Computed values

compound	case	functional	calculated band gap E_g [eV]	experiment
chalcopyrite CuGaSe2	under 1 GPa pressure	r²SCAN0	2.3	CuGaSe2 (I-42d) at ambient pressure: band gap 1.7 eV (experimental value quoted from Samanta)